[r2SCAN] MoRu (space group P6̄m2): atomic volume = 14.6 A^3/atom
[GFN1-xTB (tight binding)] Ga₂InN₃ (space group I4̄m2), +2% strain along the [001] axis, no transverse cell relaxation (remark: without LO-TO splitting): maximum zone-center phonon frequency (no LO-TO splitting) = 460 cm⁻¹
[PBE] TiAlPbLaO₆ (space group F4̄3m), +3% strain along the [001] axis, no transverse cell relaxation: calculated band gap = 2.51 eV
[PBE+D3(BJ)] BiSbCl (space group Cm): atomic volume = 30.6 A^3/atom
[PBE] ZrTi3Si2Ge2 (space group Pm), +1.6% biaxial strain in the (010) plane, other dimensions held: density of electronic states g(E) within roughly 0.2 eV on either side of the Fermi level = 0.465 states/eV per atom, elastic strain energy = 7.589 meV/atom, half-trace of the in-plane stress tensor (compression negative) = 4.579 GPa
[PBEsol] AlGa₅N₆ (space group R3): calculated band gap = 2.23 eV
[PBE+D3] beta-Si₃N₄ (space group P6₃/m), strained +2.25% in shear between [112̄0] and [11̄00]: mh* (harmonic average over directions) = 0.997 m0, elastic strain energy = 1.765 meV/atom, shear stress = 2.347 GPa
[HSE06] GeSiO4 (space group Cmmm): calculated lowest direct bandgap = 4.366 eV
[PBE] spinel Mg₂SiO₄, strained +5.4% in shear between [001] and [110]: mh* (harmonic average over directions) = 2.032 m0, elastic strain energy = 11.05 meV/atom, shear stress = 6.748 GPa
[r2SCAN] orthorhombic PbCl₂: calculated lowest direct bandgap = 4.437 eV; vs experiment: band gap 4.86 eV (orthorhombic, 5 K, from n=1 and n=2 excitons, assumed hydrogenic, exciton series)
[revTPSS] alpha-quartz SiO2 (space group P3221): ΔE relative to C2221 = 7.39 meV/atom
[PBE+D3(BJ)] SbB7N8 (space group Cm), -0.75% uniaxial strain along [010] (remark: doubtful: the k-mesh, or the interpolation on it, may be too coarse): density of electronic states g(E) within roughly 0.4 eV on either side of the Fermi level = 0.043 states/eV per atom, elastic strain energy = 1.404 meV/atom, axial stress under uniaxial loading (tensile positive) = -5.079 GPa
[MACE-MPA-0 (machine-learned potential)] MoRe₂O₉ (space group P4/mmm), -2% uniaxial strain parallel to [110]: atomic volume = 13.8 A^3/atom
[HSE06@PBE] Al₂GaN₃ (space group P3m1), +1.5% biaxial strain in (101̄0), no Poisson relaxation: calculated lowest direct bandgap = 4.016 eV; vs experiment: Al2GaN3 (alloy, P63mc): band gap 4.87 eV (film, optical transmittance and reflectance)
[rVV10] GeBiSbTe₄ (space group R3m): cell parameter a = 4.401 Å, cell parameter along the c axis = 40.88 Å, mass per unit volume = 6.638 g cm⁻³, average nearest-neighbour interatomic distance = 3.067 Å, shortest Bi–X distance (X in the first shell) = 3.110 Å, distance from bismuth to the furthest atom in its first coordination sphere = 3.381 Å
[rSCAN] Nb₂Ti₃N₅ (space group R3̄m), pressurized to 12 GPa: density of electronic states g(E) within roughly 0.2 eV on either side of the Fermi level = 0.388 states/eV per atom
[PBEsol] InGaAlP3 (space group P3m1), +2% biaxial strain in the (0001) plane, other dimensions held: average nearest-neighbour interatomic distance = 2.410 Å, shortest Al–X distance (X in the first shell) = 2.368 Å, distance from aluminum to the furthest atom in its first coordination sphere = 2.438 Å
[PBEsol] NiHfGeSi (space group Pm), -1.2% (001) biaxial strain: atomic volume = 15.1 A^3/atom
[MACE-MPA-0 (machine-learned potential)] Zr₃HfO₈ (space group R3̄m) (remark: without LO-TO splitting): maximum zone-center phonon frequency (no LO-TO splitting) = 647 cm⁻¹
[PBE] CoCa₂Si₂O₇ (space group P4̄2₁m), ferromagnetic: cell parameter a = 7.888 Å, cell parameter along the c axis = 5.066 Å, mass per unit volume = 3.237 g cm⁻³, average nearest-neighbour interatomic distance = 1.790 Å; vs experiment: CoCa2Si2O7 (P-421m): a = 7.844, c = 5.027 Å (297 K, diffraction)
[PBEsol] Na5Cl4Br (space group R-3m), +1.2% biaxial strain in the (0001) plane: cell parameter a = 4.050 Å, cell parameter along the c axis = 48.50 Å, mass per unit volume = 2.435 g cm⁻³, average nearest-neighbour interatomic distance = 2.833 Å, shortest Na–X distance (X in the first shell) = 2.822 Å, distance from sodium to the furthest atom in its first coordination sphere = 2.924 Å
[PBEsol+D3] rock-salt GaP (space group Fm-3m): atomic volume = 16.4 A^3/atom; vs experiment: GaP (F-43m): volume 20.24 Å³/atom (diffraction)
[PET-OMAD-S (machine-learned potential)] Pt3Pd4NiSi8 (space group Pm), at 12 GPa: atomic volume = 13.5 A^3/atom
[RPBE+D3] CuF2, sheet, +2.4% biaxial strain in its plane: mh* (harmonic average over directions) = 1.956 m0, largest single-site spin moment (m_max) = 0.689 μ_B
[PBEsol] MgPd (space group R3̄m): mass per unit volume = 6.758 g cm⁻³, average nearest-neighbour interatomic distance = 2.699 Å, cell parameter a = 2.989 Å, cell parameter along the c axis = 12.46 Å, minimum nearest-neighbour distance for Pd = 2.699 Å
[SevenNet-l3i5 (machine-learned potential)] Ti3NbC4 (space group P-43m), -2% uniaxial strain along [110]: elastic strain energy = 2.347 meV/atom, axial stress under uniaxial loading (tensile positive) = -2.796 GPa
[r2SCAN] V₂GeSn (space group P3m1): E_f = 0.32 eV/atom
[PBEsol] In₂AsSb (space group P4̄m2), +3% (001) biaxial strain: cell parameter a = 4.599 Å, cell parameter along the c axis = 6.077 Å, mass per unit volume = 5.507 g cm⁻³, average nearest-neighbour interatomic distance = 2.729 Å, shortest Sb–X distance (X in the first shell) = 2.815 Å, distance from antimony to the furthest atom in its first coordination sphere = 2.815 Å
[PBE] TaS₂, isolated sheet, in-plane εxx = εyy = +2%: average nearest-neighbour interatomic distance = 2.495 Å, separation of the outermost nuclei along the surface normal = 3.009 Å, shortest Ta–X distance (X in the first shell) = 2.495 Å, distance from tantalum to the furthest atom in its first coordination sphere = 2.495 Å
[PBE] GeWO5 (space group I4mm), at 4 GPa: calculated lowest direct bandgap = 2.357 eV
[PBEsol] ZrCrCN (space group R3m), -1% (0001) biaxial strain (remark: not the ground state): density of electronic states g(E) within roughly 0.2 eV on either side of the Fermi level = 0.613 states/eV per atom, average Fermi velocity = 2.873 10⁵ m/s, spin polarisation near the Fermi level = 51.74 %, largest single-site spin moment (m_max) = 2.082 μ_B, elastic strain energy = 3.546 meV/atom, half-trace of the in-plane stress tensor (compression negative) = -5.132 GPa
[r2SCAN] Ge₂TiO₆ (space group I4/mmm) (remark: doubtful: it includes the strain energy of another functional's geometry): E_f = -1.75 eV/atom